First-principles data

r²SCAN run on MgTi3C2N2 (space group R-3m) finished: bulk modulus = 237 GPa
r2SCAN+rVV10 run on Tl₂CuFeGa₂Te₆ (space group P4̄m2) finished: bulk modulus = 40 GPa
r²SCAN run on LiCaNdF6 (space group P3) finished: bulk modulus = 78 GPa
r2SCAN+U run on VO2 (space group P21/c) finished: bulk modulus = 160 GPa [measured: bulk modulus = 194 GPa (monoclinic M1, single crystal, 300 K, single-crystal XRD equation of state)]
r²SCAN run on FeRu₃Al₂ (space group P4/mmm) finished: bulk modulus = 227 GPa
r2SCAN+U run on Li₂Ni₃O₅ (space group C2/m) finished: bulk modulus = 153 GPa
r2SCAN+rVV10 run on KSbO3 (space group R-3) finished: bulk modulus = 82 GPa
r2SCAN+U run on molybdenum(III) oxide (space group Ia3̄) finished: bulk modulus = 186 GPa
r²SCAN run on NbBe₁₂ (space group Cmcm) finished: bulk modulus = 138 GPa [measured: NbBe12 (D2b, I4/mmm): bulk modulus = 177 GPa]
r²SCAN run on LiSrP (space group P6̄m2) finished: bulk modulus = 45 GPa
r²SCAN run on MnIrB (space group P6̄2m) finished: bulk modulus = 235 GPa
r²SCAN run on Y₅Fe₂Ni (space group P3m1) finished: bulk modulus = 50 GPa
r²SCAN run on ZnFe2S4 (space group Pc) finished: bulk modulus = 36 GPa
r²SCAN run on Sr2Zn2SnN4 (space group R-3m) finished: bulk modulus = 132 GPa
r²SCAN run on LuCoC (space group P4/mmm) finished: bulk modulus = 145 GPa
r²SCAN run on Ti₂MoCrB₈ (space group R3m) finished: bulk modulus = 264 GPa
r²SCAN run on Mo₄Co₄Si₇ (space group I4/mmm), no spin finished: bulk modulus = 247 GPa
r2SCAN+rVV10 run on Al₂IrO₆ (space group P3̄1m) finished: bulk modulus = 78 GPa
r²SCAN run on Mn9Fe (space group P4/mmm) finished: bulk modulus = 79 GPa
r²SCAN run on ScZrMnB₆ (space group Pbam) finished: bulk modulus = 239 GPa
r2SCAN+rVV10 run on K₂SeI₆ (space group I4/m) finished: bulk modulus = 17 GPa
r²SCAN run on ZrNb₂Fe₅ (space group P6₃mc) finished: bulk modulus = 153 GPa
r²SCAN run on C14 FeBe2 (space group P63/mmc) finished: bulk modulus = 154 GPa
r²SCAN run on GeV₂O₅ (space group C2/c) finished: bulk modulus = 220 GPa
r²SCAN run on CdAuS₂ (space group P1̄) finished: bulk modulus = 51 GPa
r²SCAN run on Li₈TiAl₇Si₈ (space group F4̄3m) finished: bulk modulus = 67 GPa
r2SCAN+rVV10 run on PaAs (space group Fm-3m) finished: bulk modulus = 127 GPa
r2SCAN+rVV10 run on Li₂MgAs₂ (space group C2/m) finished: bulk modulus = 51 GPa
r²SCAN run on FeNiB (space group Fmmm) finished: bulk modulus = 246 GPa
PBEsol run on Y₂CoN₂ (space group I4/mmm) finished: bulk modulus = 156 GPa
r2SCAN+U run on MnFe₃F₁₀ (space group P1) finished: bulk modulus = 64 GPa
PBEsol run on ThFeC (space group P4₂/mmc) finished: bulk modulus = 153 GPa